Calculated properties

In2TeO6 (P312)
functional: DFT (r2SCAN)
a-axis lattice thermal conductivity at 300 K (r2SCAN, phonon BTE): 11.22 W/m·K
r2SCAN lattice thermal conductivity κ_L in the b direction at 300 K from the phonon Boltzmann equation: 11.22 W/m·K
κ_L along c at 300 K (r2SCAN-BTE): 10.43 W/m·K
phonon MFP at 50% of cumulative κ_L at 300 K from the Boltzmann transport equation with r2SCAN: 73.0 nm
direction-averaged phonon thermal conductivity of the isotopically pure crystal at 300 K from the Boltzmann transport equation with r2SCAN: 11.02 W/m·K
four-phonon scattering rate of heat-carrying phonons normalized to their total rate at 300 K (Boltzmann equation, r2SCAN functional): 4.2 %

Ga₂ZnSiAs₄ (I4̄2m)
functional: DFT (r2SCAN)
a-axis lattice thermal conductivity at 300 K (r2SCAN, phonon BTE): 25.07 W/m·K
r2SCAN lattice thermal conductivity κ_L in the b direction at 300 K from the phonon Boltzmann equation: 25.07 W/m·K
κ_L along c at 300 K (r2SCAN-BTE): 24.34 W/m·K
phonon MFP at 50% of cumulative κ_L at 300 K from the Boltzmann transport equation with r2SCAN: 258.1 nm
direction-averaged phonon thermal conductivity of the isotopically pure crystal at 300 K from the Boltzmann transport equation with r2SCAN: 25.51 W/m·K
four-phonon scattering rate of heat-carrying phonons normalized to their total rate at 300 K (Boltzmann equation, r2SCAN functional): 9.1 %

SnHfO₄ (P2₁2₁2)
functional: DFT (r2SCAN)
a-axis lattice thermal conductivity at 300 K (r2SCAN, phonon BTE): 14.88 W/m·K
r2SCAN lattice thermal conductivity κ_L in the b direction at 300 K from the phonon Boltzmann equation: 14.15 W/m·K
κ_L along c at 300 K (r2SCAN-BTE): 9.03 W/m·K
phonon MFP at 50% of cumulative κ_L at 300 K from the Boltzmann transport equation with r2SCAN: 62.3 nm
direction-averaged phonon thermal conductivity of the isotopically pure crystal at 300 K from the Boltzmann transport equation with r2SCAN: 12.85 W/m·K
four-phonon scattering rate of heat-carrying phonons normalized to their total rate at 300 K (Boltzmann equation, r2SCAN functional): 2.8 %

2H-MoS2 (P63/mmc)
functional: r2SCAN+rVV10
a-axis lattice thermal conductivity at 300 K (r2SCAN, phonon BTE): 99.37 W/m·K
r2SCAN lattice thermal conductivity κ_L in the b direction at 300 K from the phonon Boltzmann equation: 99.37 W/m·K
κ_L along c at 300 K (r2SCAN-BTE): 4.33 W/m·K
phonon MFP at 50% of cumulative κ_L at 300 K from the Boltzmann transport equation with r2SCAN: 157.2 nm
direction-averaged phonon thermal conductivity of the isotopically pure crystal at 300 K from the Boltzmann transport equation with r2SCAN: 81.08 W/m·K
four-phonon scattering rate of heat-carrying phonons normalized to their total rate at 300 K (Boltzmann equation, r2SCAN functional): 2.0 %
experiment: thermal conductivity 50 W/(m K) (in the basal plane, bulk), thermal conductivity 4.75 W/(m K) (along c, 295 K, time-domain thermoreflectance)

pyrochlore Hf₂La₂O₇
functional: DFT (r2SCAN)
a-axis lattice thermal conductivity at 300 K (r2SCAN, phonon BTE): 2.75 W/m·K
r2SCAN lattice thermal conductivity κ_L in the b direction at 300 K from the phonon Boltzmann equation: 2.75 W/m·K
κ_L along c at 300 K (r2SCAN-BTE): 2.75 W/m·K
phonon MFP at 50% of cumulative κ_L at 300 K from the Boltzmann transport equation with r2SCAN: 19.6 nm
direction-averaged phonon thermal conductivity of the isotopically pure crystal at 300 K from the Boltzmann transport equation with r2SCAN: 2.75 W/m·K
four-phonon scattering rate of heat-carrying phonons normalized to their total rate at 300 K (Boltzmann equation, r2SCAN functional): 15.6 %

VCs₃Te₄ (Cmc2₁)
functional: r2SCAN+rVV10
a-axis lattice thermal conductivity at 300 K (r2SCAN, phonon BTE): 0.19 W/m·K
r2SCAN lattice thermal conductivity κ_L in the b direction at 300 K from the phonon Boltzmann equation: 0.20 W/m·K
κ_L along c at 300 K (r2SCAN-BTE): 0.24 W/m·K
phonon MFP at 50% of cumulative κ_L at 300 K from the Boltzmann transport equation with r2SCAN: 2.6 nm
direction-averaged phonon thermal conductivity of the isotopically pure crystal at 300 K from the Boltzmann transport equation with r2SCAN: 0.21 W/m·K
four-phonon scattering rate of heat-carrying phonons normalized to their total rate at 300 K (Boltzmann equation, r2SCAN functional): 22.8 %

CoZnS₂ (P4̄m2)
functional: r2SCAN+rVV10
remark: without scattering by spins
a-axis lattice thermal conductivity at 300 K (r2SCAN, phonon BTE): 37.13 W/m·K
r2SCAN lattice thermal conductivity κ_L in the b direction at 300 K from the phonon Boltzmann equation: 37.13 W/m·K
κ_L along c at 300 K (r2SCAN-BTE): 32.87 W/m·K
direction-averaged phonon thermal conductivity of the isotopically pure crystal at 300 K from the Boltzmann transport equation with r2SCAN: 38.58 W/m·K
lattice thermal conductivity along the most conductive direction at 300 K (BTE, r2SCAN): 37.13 W/m·K

In₄AsP₃ (P4̄3m)
functional: r2SCAN+rVV10
a-axis lattice thermal conductivity at 300 K (r2SCAN, phonon BTE): 41.22 W/m·K
r2SCAN lattice thermal conductivity κ_L in the b direction at 300 K from the phonon Boltzmann equation: 41.22 W/m·K
κ_L along c at 300 K (r2SCAN-BTE): 41.22 W/m·K
phonon MFP at 50% of cumulative κ_L at 300 K from the Boltzmann transport equation with r2SCAN: 763.8 nm
direction-averaged phonon thermal conductivity of the isotopically pure crystal at 300 K from the Boltzmann transport equation with r2SCAN: 41.38 W/m·K
four-phonon scattering rate of heat-carrying phonons normalized to their total rate at 300 K (Boltzmann equation, r2SCAN functional): 29.5 %